formula  symmetry  method  ε∞ (r2SCAN)  expt.
Cs2TaOF5  I4mm  r2SCAN  2.21  -
titania(B)  -  r2SCAN  5.51  TiO2 (rutile, P42/mnm): electronic permittivity = 7.37 (weighted mean over directions)
LiBO2 (lithium metaborate)  Pna21, #33  r2SCAN  2.80  -
LiBaSb  P63/mmc, #194  r2SCAN  8.53  -
Na2ZnTiO4  P1, #1  r2SCAN  3.08  -
KPbO(BO3)  Pnma, #62  r2SCAN  3.62  -
TlCl3  P63/m  r2SCAN  3.79  -
antifluorite sodium selenide  -  r2SCAN  3.52  -
ZnAlPSe  Pmn21, #31  r2SCAN  6.74  -
K2P3  Fmmm, #69  r2SCAN  4.59  -
GaN (gallium(III) nitride)  -  r2SCAN  5.39  electronic permittivity = 5.35
GaGeTe (gallium germanium telluride)  P-3m1, #164  r2SCAN  10.02  -
NaAl(CO3)(OH)2 (sodium aluminum carbonate hydroxide)  Imma, #74  r2SCAN  2.37  -
K2PbCl6 (potassium hexachloroplumbate)  Fm-3m, #225  r2SCAN  3.01  -
monoclinic Cu2SiS3  Cc, #9  r2SCAN  7.93  -
BaCu2SnSe4  Ama2  r2SCAN  8.66  -
AlP3O9 (aluminum metaphosphate)  P21/c, #14  r2SCAN  2.05  -
CsLiCd3O4  Cm, #8  r2SCAN  4.57  -
Pb2LuSbO6  R3, #146  r2SCAN  5.27  -
Rb3As7  Cm, #8  r2SCAN  4.82  -
NaLi2AsO4  Pmn21, #31  r2SCAN  2.59  -
NaWF7  R3, #146  r2SCAN  2.06  -
AlPO4 (aluminum orthophosphate)  P21, #4  r2SCAN  2.05  AlPO4 (P3221): electronic permittivity = 2.35 (along c, optical value quoted from Weber's handbook)
BeGeF4  P21/m  r2SCAN  2.34  -
LuHf2TaO8  C2  r2SCAN  4.63  -
LiLuSiO4  I-4  r2SCAN  3.33  -
Si2(CN2)N2  Aea2, #41  r2SCAN  3.34  -
alpha-strontium orthophosphate  -  r2SCAN  2.98  -
Ba2BiTaO6  R-3, #148  r2SCAN  5.14  -
Cs2Pt3Se4  Fmmm  r2SCAN  6.31  -
In3GaBr4  Pmm2, #25  r2SCAN  7.52  -
Na2BaHfSi2O8  P-3, #147  r2SCAN  3.10  -